First-principles data

With SevenNet-l3i5 (machine-learned potential), we obtain for Sr2HfRuO6 (space group #87) an enthalpy of formation of -2.58 eV atom⁻¹. Calculations on MgCd2ZnS4 (space group #8) with TPSS (remark: doubtful: it includes the strain energy of another functional's geometry) yield an enthalpy of formation of -0.86 eV atom⁻¹. With PBE, we obtain for HfSi (space group Cmmm) an enthalpy of formation of -0.45 eV atom⁻¹. When HfSi (Pnma) is measured, the formation enthalpy is -142 kJ/mol (298 K). With LDA, we obtain for InTlNSb (space group #156) (remark: doubtful: it includes the strain energy of another functional's geometry) an enthalpy of formation of 0.17 eV atom⁻¹. With MACE-MPA-0 (machine-learned potential), we obtain for CaMn2Se4 (space group #227) an enthalpy of formation of -0.77 eV atom⁻¹. With LDA, we obtain for Sb2As2Se3Te3 (space group #6) an enthalpy of formation of -0.06 eV atom⁻¹. Calculations on GeSSe (space group P3m1) with PBEsol (remark: doubtful: it includes the strain energy of another functional's geometry) yield an enthalpy of formation of -0.21 eV atom⁻¹. With PBEsol, we obtain for Zn2HfSnO6 (space group #146) an enthalpy of formation of -2.18 eV atom⁻¹. Calculations on Ti4ZrSe10 (space group P-3m1) with PBE+D3(BJ) yield an enthalpy of formation of -1.15 eV atom⁻¹. With LAK, we obtain for GaCu2InO4 (space group #10) (remark: doubtful: it includes the strain energy of another functional's geometry) an enthalpy of formation of -1.56 eV atom⁻¹. Calculations on IrCo2RuSi4 (space group #6) with PBE (remark: doubtful: it includes the strain energy of another functional's geometry) yield an enthalpy of formation of -0.50 eV atom⁻¹. With PBE, we obtain for ZrTi3NbN5 (space group #107) an enthalpy of formation of -1.53 eV atom⁻¹. Calculations on rock-salt LaAs with r2SCAN (remark: doubtful: it includes the strain energy of another functional's geometry) yield an enthalpy of formation of -1.86 eV atom⁻¹. Experiment gives it a formation enthalpy of -73 kcal/mol (NaCl structure). Calculations on In4P3As (space group #38) with SevenNet-l3i5 (machine-learned potential) yield an enthalpy of formation of -0.23 eV atom⁻¹. With LDA, we obtain for NaLaTi2O6 (space group I-42m) (remark: doubtful: it includes the strain energy of another functional's geometry) an enthalpy of formation of -3.37 eV atom⁻¹. With PBE, we obtain for Ti5Ge3 (space group P63/mcm) an enthalpy of formation of -0.70 eV atom⁻¹. In experiments on it, the formation enthalpy is -558.4 kJ/mol (powder, 298 K, Knudsen effusion mass spectrometry).